According to optB88-vdW, Li2SrSnS4 (I-42m) (at a pressure of 2 GPa) has a cell volume per atom of 21.5 Å3/atom. In the lab, Li2SrSnS4 (I-42m) at ambient pressure shows a volume of 21.94 Å³/atom (296 K, diffraction).
At the PBE level, Na2LaLuS4 (C2/m) shows a cell volume per atom of 23.9 Å3/atom.
According to PBE+D3(BJ), In4Ga2SbAs5 (C2) has a cell volume per atom of 27.8 Å3/atom.
At the PBE level, Li2TaNbO6 (R-3) (-1.5% biaxial strain in the (11-20) plane) shows a cell volume per atom of 10.6 Å3/atom.
According to PBE, TiSiO4 (R-3m) (at a pressure of 8 GPa) has a cell volume per atom of 19.3 Å3/atom.
At the SevenNet-l3i5 (machine-learned potential) level, In2NP (P3m1) shows a cell volume per atom of 20.6 Å3/atom.
At the rigid-ion Morse (force field) level, Zr4GeO10 (R-3m) shows a cell volume per atom of 10.6 Å3/atom.
According to PBE+D3(BJ), ordered SrGa1.5Al2.5 (P2) (at a pressure of 1 GPa) has a cell volume per atom of 20.9 Å3/atom.
At the rigid-ion Morse (force field) level, Sr2SnZrO6 (Amm2) shows a cell volume per atom of 14.0 Å3/atom.
According to r2SCAN, ZnSnO3 (C2/m) has a cell volume per atom of 12.2 Å3/atom.
According to PET-OMat-S (machine-learned potential), ordered ScGa0.5Al0.5O3 (Cm) (at a pressure of 5 GPa) has a cell volume per atom of 11.0 Å3/atom.
According to r2SCAN+D3(BJ), Sr2CuO2Br2 (I4/mmm) (+0.75% uniaxial deformation along [001]) has a cell volume per atom of 19.6 Å3/atom. When unstrained Sr2CuO2Br2 (I4/mmm) is measured, the volume is 19.50 Å³/atom (diffraction).
According to MACE-MPA-0 (machine-learned potential), Ge3SiO8 (Pmm2) has a cell volume per atom of 9.3 Å3/atom.
At the LDA level, Fe2CoNi (P4/mmm) shows a cell volume per atom of 10.0 Å3/atom.
According to MACE-MPA-0+D3(BJ) (machine-learned potential), ScGa3O6 (R3) has a cell volume per atom of 10.3 Å3/atom.
At the PBE level, Al3PAsSb (P3m1) (-2% uniaxial deformation along [11-20]) shows a cell volume per atom of 24.4 Å3/atom.
According to PBE, RuCo5 (P2/m) (-1% uniaxial deformation along [010]) has a cell volume per atom of 11.4 Å3/atom.
According to Stillinger-Weber (force field), ordered CdS0.25Se0.25Te0.5 (Pm) (at a pressure of 0.5 GPa) has a cell volume per atom of 29.6 Å3/atom.
At the PBE level, AlN (Fm-3m) shows a cell volume per atom of 8.4 Å3/atom. Experimentally, AlN (P63mc) has a volume of 10.43 Å³/atom (diffraction).
According to GFN1-xTB (tight binding), CaIrO3-type Ga2O3 (Cmcm) has a cell volume per atom of 10.3 Å3/atom. In experiments on Ga2O3 (C2/m), the volume is 10.44 Å³/atom (273 K, diffraction).
At the PET-OMat-S (machine-learned potential) level, TiRu3O8 (Immm) ((001) biaxial strain, ε = +0.8%) shows a cell volume per atom of 10.9 Å3/atom.
According to MS2, NaCl-type AgI has a cell volume per atom of 27.7 Å3/atom. As measured, AgI (P6mm) has a volume of 34.45 Å³/atom (diffraction).
At the PBE level, TaAl5 (P-3m1) shows a cell volume per atom of 16.9 Å3/atom.
At the optB88-vdW level, rock-salt AgF (Fm-3m) (-2.4% uniaxial strain along [001]) shows a cell volume per atom of 15.5 Å3/atom. In the lab, unstrained AgF (Fm-3m) shows a volume of 14.89 Å³/atom (diffraction).
According to PET-MAD-S 1.6 (machine-learned potential), wurtzite ZnS (P63mc) (+0.75% biaxial strain in the (10-10) plane) has a cell volume per atom of 19.8 Å3/atom. Experimentally, unstrained ZnS (P63mc) has a volume of 19.81 Å³/atom (diffraction).
According to SevenNet-0 (machine-learned potential), C15 ZrV2 (Fd-3m) has a cell volume per atom of 16.6 Å3/atom. In experiments on it, the volume is 17.09 Å³/atom (diffraction).
According to PBE, ordered Hf0.25Zr0.25Ti0.5N (Pmmm) has a cell volume per atom of 10.9 Å3/atom.
At the MACE-MPA-0+D3(BJ) (machine-learned potential) level, PbHgTe2 (R3m) (+1.2% biaxial strain in the (0001) plane) shows a cell volume per atom of 36.8 Å3/atom.
According to PBE+D3, rock-salt MgS has a cell volume per atom of 17.5 Å3/atom. When it is measured, the volume is 17.61 Å³/atom (diffraction).
At the PBE level, Ca3Mn7BC (P-3m1) shows a cell volume per atom of 15.4 Å3/atom.
According to PBE+D3(BJ), HfSn3Te8 (P2/m) has a cell volume per atom of 30.3 Å3/atom.
According to PBE, WCrAl8 (C2/m) has a cell volume per atom of 15.1 Å3/atom.